formula & symmetry & system & experiment & method & remark & mean atomic volume [Å³ per atom] \\
\hline
SrCaMgPAs & Cmc2$_{1}$ & (100) in-plane biaxial strain of +1.2% & - & r2SCAN & - & 26.5 \\
Cu$_{3}$PS$_{4}$ & P$\bar{4}$3m & - & Cu3PS4 (Pmn21): volume 17.52 Å³/atom (diffraction) & PBEsol & - & 16.7 \\
RbBr & R3m & - & RbBr (Fm-3m): volume 40.65 Å³/atom (diffraction) & r2SCAN+D3(BJ)-ATM & - & 40.6 \\
urea (CH4N2O) & P-421m & at 2 GPa & CH4N2O (P-421m) at ambient pressure: volume 9.11 Å³/atom (293 K, diffraction) & CHGNet 0.3.0+D3(BJ) (machine-learned potential) & - & 8.1 \\
Hf$_{3}$PbC$_{2}$ & P6$_{3}$/mmc & - & - & PBEsol & - & 15.7 \\
L12 Pd$_{3}$Sn & Pm$\bar{3}$m & (111) in-plane biaxial strain of -1.5% & unstrained Pd3Sn (Pm-3m): volume 15.71 Å³/atom (diffraction) & LDA & - & 15.0 \\
Cr$_{3}$NbTi$_{2}$N$_{6}$ & P3m1 & - & - & PET-OMat-S (machine-learned potential) & - & 9.4 \\
SbAuF$_{6}$ & R$\bar{3}$ & - & - & MACE-MPA-0 (machine-learned potential) & - & 18.8 \\
bcc Sn & Im$\bar{3}$m & 4.5 GPa & Sn (I41/amd) at ambient pressure: volume 27.05 Å³/atom (diffraction) & r2SCAN & - & 25.0 \\
Ca$_{2}$Al$_{2}$S$_{2}$Se$_{3}$ & P$\bar{3}$m1 & - & - & rev-vdW-DF2 & - & 24.8 \\
β-cristobalite SiO$_{2}$ & I$\bar{4}$2d & (100) in-plane biaxial strain of -1.2% & unstrained SiO2 (P3221): volume 12.55 Å³/atom (diffraction) & LDA & - & 12.7 \\
CuZnGaSe3 & P1 & Cm order with 71% unlike pairs & - & PET-OMat-S (machine-learned potential) & - & 23.0 \\
WTiSi$_{2}$C$_{4}$ & P3m1 & ordered, space group P3m1, 40% unlike pairs & - & PBEsol & - & 11.5 \\
Lu$_{5}$N$_{3}$O$_{3}$ & Pmm2 & - & - & SevenNet-l3i5 (machine-learned potential) & - & 18.7 \\
Ru$_{4}$Co$_{2}$PtNi & Amm2 & - & - & HSE06 & doubtful: the cell isn't fully relaxed & 13.4 \\
Ni$_{3}$Si & Fm$\bar{3}$m & - & - & HSE06 & - & 10.5 \\